MACE-MPA-0+D3(BJ) (machine-learned potential) predicts that Ga5P4As (Cm) has an E_f of -0.40 eV per atom.
DFT-LDA gives Pt2NiCd (C2/m) an E_f of -0.12 eV per atom.
revPBE predicts that KLiNb2O6 (R3) (remark: doubtful: it includes the strain energy of another functional's geometry) has an E_f of -2.38 eV per atom.
rVV10 predicts that a sheet of CoCrS2Br2 (Pmm2) (1 layer) has an E_f of -0.67 eV per atom.
SevenNet-0 (machine-learned potential) predicts that KScHfSnO6 (Pm) has an E_f of -2.59 eV per atom.
PET-OMAD-S (machine-learned potential) gives Al3NPSb (Cm) an E_f of -0.50 eV per atom.
PET-OMat-S (machine-learned potential) predicts that rock-salt lanthanum monoantimonide has an E_f of -1.27 eV per atom. In experiments on LaSb (Fm-3m), the formation enthalpy is -261.1 kJ/mol (300 K, direct-reaction isoperibol calorimetry).
PET-MAD-S 1.6+D3(BJ) (machine-learned potential) predicts that ScInAl2N4 (R-3m) has an E_f of -1.26 eV per atom.
MACE-MPA-0+D3(BJ) (machine-learned potential) predicts that a free-standing 2D crystal of delta-gallium monoselenide (thickness 1 layer) has an E_f of -0.54 eV per atom.
r²SCAN predicts that a free-standing 2D crystal of Ge2TeSe (remark: doubtful: it includes the strain energy of another functional's geometry) has an E_f of -0.03 eV per atom.
PBE+D3(BJ) gives P2SeS2 (Cm) an E_f of -0.09 eV per atom.
optB86b-vdW predicts that WMoS4 (C2/m) (remark: doubtful: it includes the strain energy of another functional's geometry) has an E_f of -1.02 eV per atom.
WC predicts that Pt2GaSb (Pmn21) (remark: doubtful: it includes the strain energy of another functional's geometry) has an E_f of -0.43 eV per atom.
PET-OMat-S (machine-learned potential) predicts that SnGe3Si4C8 (R3m) has an E_f of 0.17 eV per atom.
PET-OMat-S (machine-learned potential) predicts that In2BrI (C2/m) has an E_f of -0.69 eV per atom.
r²SCAN predicts that SnSeS (Imma) has an E_f of -0.45 eV per atom.